How well do first-principles methods describe (NH4)2BeF4 (Pnma)?

Volume: calculated: r²SCAN+rVV10 7.54 Å³/atom | measured: 7.67 Å³/atom (200 K, diffraction); 7.87 Å³/atom (diffraction); 7.80 Å³/atom (diffraction)